Calculations on AgSi2P3 (#36) with r²SCAN+rVV10 yield a computed band gap of 1.26 eV. With r²SCAN+rVV10, we obtain for Li8Cd4InSn2SbTe16 (Pm) a magnetic moment of 0.00 Bohr magnetons per atom. Calculations on Mg27Te23S4 (F-43m) with r²SCAN+rVV10 yield a volume of 31.6 Å³/atom. With r2SCAN, we obtain for LaNi2Ru3 (#191) a modulus of rigidity of 53 GPa and a Young's modulus of elasticity of 144 GPa. With r2SCAN, we obtain for Dy2Ru2Sn (#71) a volume of 21.2 Å³/atom. With r2SCAN, we obtain for the (113) surface of Pt4Si (P4/nmm) a surface energy γ of 1.64 J m⁻². Calculations on the (001) facet of InGaI4 (#52) with r²SCAN+rVV10 yield an ionization energy of 6.14 eV. Calculations on BiAlF6 (#148) with r2SCAN yield a magnetic moment of 0.00 Bohr magnetons per atom. Calculations on ABW-type CsFeSiO4 with r²SCAN+U yield a volume of 17.4 Å³/atom. With r²SCAN+rVV10, we obtain for SrAg2Au4 (#139) a ΔHf of -0.37 eV/atom. With r²SCAN+U, we obtain for NiH4As2O8 (#13) a magnetic moment of 0.00 Bohr magnetons per atom. Calculations on CsNO2 (#152) with r2SCAN yield a D_calc of 3.06 g cm⁻³, a formation energy with respect to competing phases of 16 meV/atom and an E_coh of 3.76 eV/atom. Measurements on CsNO2 (cubic, Pm-3m) find a density of 3.5 g/cm³. With r²SCAN+rVV10, we obtain for BaLuYSn2Se (#59) a D_calc of 6.81 g cm⁻³, a formation energy with respect to competing phases of 72 meV/atom, an E_coh of 4.74 eV/atom and a N(EF) of 0.38 per eV per atom. With r2SCAN, we obtain for Os2GeSi (#4) a D_calc of 14.15 g cm⁻³, a formation energy with respect to competing phases of 98 meV/atom and an E_coh of 6.31 eV/atom. Calculations on Sc3TaN4 (Cmmm) with r2SCAN yield a magnetic moment of 0.00 Bohr magnetons per atom. With HSEsol, we obtain for SrCa(O2)2 (P21/c) a volume of 13.0 Å³/atom. Calculations on Ba2TaAs3 (#63) with r²SCAN+rVV10 yield a compression modulus of 53 GPa. With HSE06, we obtain for Li3CuCl4 (#31) a computed band gap of 4.67 eV. With HSE06, we obtain for Y3GeSi4 (#38) a ΔHf of -0.72 eV/atom. Calculations on Rb6K2Na3InAl4F24 (#166) with a fit to the RPA's screening (on r²SCAN's bands) yield a range-separation parameter of the model dielectric function of 1.39 Å⁻¹. With r2SCAN, we obtain for Ga2Al4CrV4SiO24 (#1) a modulus of rigidity of 59 GPa and a Young's modulus of elasticity of 150 GPa. Calculations on the (01-14) facet of La5Au2Bi3Sb2 (#164) with the study of adsorption in HSE06+D4 (starting from r²SCAN+D4's structures) yield a HSE06+D4 adsorption energy of hydrogen of -0.55 eV. With r²SCAN+rVV10, we obtain for HfNb12Se25 (#6) a volume of 26.4 Å³/atom. Calculations on Zn3N2 (Pnma) with r2SCAN yield a ΔHf of 0.21 eV/atom. In experiments on Zn3N2 (cubic, Ia-3), the formation enthalpy is -23 kJ/mol. Calculations on CaNi4Zn9 (#140) with r2SCAN yield a compression modulus of 111 GPa. Calculations on Ni2W(CN)8 (#140) with HSE06 yield a computed lowest direct bandgap of 2.53 eV. With r²SCAN+rVV10, we obtain for TeO2 (P212121) a volume of 15.1 Å³/atom. Measurements on it find a volume of 15.23 Å³/atom (diffraction). Calculations on Hg3GaAsTeF4 (#156) with r²SCAN+rVV10 yield a magnetic moment of 0.00 Bohr magnetons per atom. With r2SCAN, we obtain for the (100) facet of MoRhSi2 (#4) (slab: large) a H2O adsorption energy (r2SCAN) of -0.55 eV, a NH3 adsorption energy (r2SCAN) of -0.94 eV and a r2SCAN adsorption energy difference (H2O minus NH3) of 0.39 eV. With r2SCAN, we obtain for the (302) facet of CoPtP (#62) (spin-paired calculation) a surface energy γ of 1.54 J m⁻². Calculations on ThAl2 (#141) with r2SCAN yield a D_calc of 6.71 g cm⁻³, an E_coh of 4.88 eV/atom and a N(EF) of 0.103 per eV per atom. In the lab, ThAl2 (AlB2 type, P6/mmm) shows a density of 6.84 g/cm³ (powder, experimental density). With r²SCAN+rVV10, we obtain for Sr3Th6Sn2Bi3Sb4 (#157) a volume of 34.5 Å³/atom.